DFT results

Ba3RhH5 in No. 140 was studied in r2SCAN, where its ΔE_f equals -0.5 eV/atom.
Within r2SCAN, Ta4WGe3 in No. 140 is found to have a bulk elastic modulus of 224 GPa.
RbSbO3 in No. 143 was studied in r2SCAN, where its net spin moment equals 0.0 Bohr magnetons per atom.
h-Fe7C3 was studied in r2SCAN, where its net spin moment equals 1.5 Bohr magnetons per atom.
Within PBE, CeTa4B4C in Immm is found to have a crystallographic density D_x of 12.19 g/cm^3, a formation energy ΔE_cp relative to the most competing phases of 178 meV/atom, a cohesive energy (E_coh) of 7.50 eV/atom and a DOS at the Fermi level of 0.44 per eV per atom.
VMnGe in No. 189 was studied in r2SCAN, where its calculated energy band gap equals 0.0 eV.
Within r²SCAN+rVV10, K2CuCl3F in No. 38 is found to have a ΔE_f of -1.9 eV/atom.
half-Heusler FeZrTe was studied in HSE06, where its calculated minimum direct band gap equals 2.57 eV.
Within PBE, Bi2FeAlO6 in No. 146 is found to have a highest magnetic moment on any atom of 3.68 Bohr magnetons, a spontaneous magnetization of 0.00 T and a magnetic energy difference ΔE = E_other − E_FM (lowest-energy other order) of -29 meV per magnetic atom.
NaPdO2 in No. 12 was studied in r2SCAN, where its crystallographic density D_x equals 5.85 g/cm^3, its formation energy ΔE_cp relative to the most competing phases equals 110 meV/atom and its cohesive energy (E_coh) equals 3.71 eV/atom.
Cs2AgBr4 in No. 139 was studied in r²SCAN+rVV10, where its crystallographic density D_x equals 4.55 g/cm^3, its formation energy ΔE_cp relative to the most competing phases equals 26 meV/atom, its cohesive energy (E_coh) equals 2.87 eV/atom and its DOS at the Fermi level equals 0.42 per eV per atom.
Within a test of r²SCAN+U's magnetic order (no splitting calculated), CuCrO4 in Cmcm is found to have a HSE06-calculated average altermagnetic (AM) splitting of opposite-spin bands of 0.000 eV.
Within r²SCAN+U, MnPoO3 in Pnma is found to have a maximum altermagnetic spin splitting of 0.07 eV, an average AM spin splitting of 0.015 eV and a stabilization energy of the best altermagnetic state over the best non-altermagnetic state of 3.4 meV per magnetic atom.
Within r²SCAN+U+rVV10, Li5Cr2O7 in No. 15 is found to have an atomic volume of 8 Å³/atom.
GdTa4C5 in No. 87 was studied in r2SCAN, where its bulk elastic modulus equals 282 GPa.
Within r²SCAN+U, MnFeGaO4 in No. 8 is found to have an atomic volume of 11 Å³/atom.
Within PBE, LaHf2TaN5 in No. 63 is found to have a calculated energy band gap of 0.0 eV.
ordered ThTe2.5Se0.5 in No. 59 was studied in r2SCAN, where its crystallographic density D_x equals 6.68 g/cm^3, its formation energy ΔE_cp relative to the most competing phases equals 11 meV/atom and its cohesive energy (E_coh) equals 4.46 eV/atom.
Within r²SCAN+U, ordered K0.5Na0.5MoF3 in No. 139 is found to have a net spin moment of 0.0 Bohr magnetons per atom.
AuAlO2 in No. 88 (start: r²SCAN) was studied in G0W0@r²SCAN, where its smallest vertical quasi-particle gap at the G₀W₀ level with an r²SCAN reference equals 1.66 eV and its E_g,dir − E_g (G0W0 on r2SCAN) equals 0.02 eV.
ScInO3 in R-3 was studied in r2SCAN, where its static dielectric constant κ equals 15.
Within r2SCAN, Ni2Te in No. 166 is found to have a net spin moment of 0.0 Bohr magnetons per atom.
CaPtHg2 in Cmcm was studied in r2SCAN, where its G-modulus equals 20 GPa and its Young modulus equals 55 GPa.
V3As2O9 in No. 100 was studied in r²SCAN+U+rVV10, where its atomic volume equals 12 Å³/atom.
Co3MnN4 in No. 121 was studied in r2SCAN, where its highest magnetic moment on any atom equals 1.58 Bohr magnetons, its spontaneous magnetization equals 0.05 T and its magnitude of the spin polarisation of the Fermi-level density of states equals 7 %.
Within r2SCAN, LiNiCdIn in No. 216 is found to have a ΔE_f of -0.2 eV/atom.
MnGeO3 in No. 161 was studied in r²SCAN+U, where its atomic volume equals 10 Å³/atom. Experimentally, MnGeO3 (Pbca) has a volume of 12.20 Å³/atom (diffraction).
ordered Mg0.25Zn0.75Se in No. 215 was studied in r2SCAN, where its atomic volume equals 24 Å³/atom.
Within r2SCAN, Li8Cr2O9 in P-1 is found to have an atomic volume of 10 Å³/atom.
Within DD-r²SCANH with spin-orbit coupling, Ba2SrCl6 in No. 174 is found to have a calculated energy band gap of 7.5 eV.
Na6MgS4 in P63mc was studied in r2SCAN, where its crystallographic density D_x equals 1.98 g/cm^3, its formation energy ΔE_cp relative to the most competing phases equals -1 meV/atom and its cohesive energy (E_coh) equals 3.17 eV/atom.
PrCrO4 in No. 141 was studied in r²SCAN linear response, Monte Carlo, where its linear-response Néel temperature T_N equals 30 K.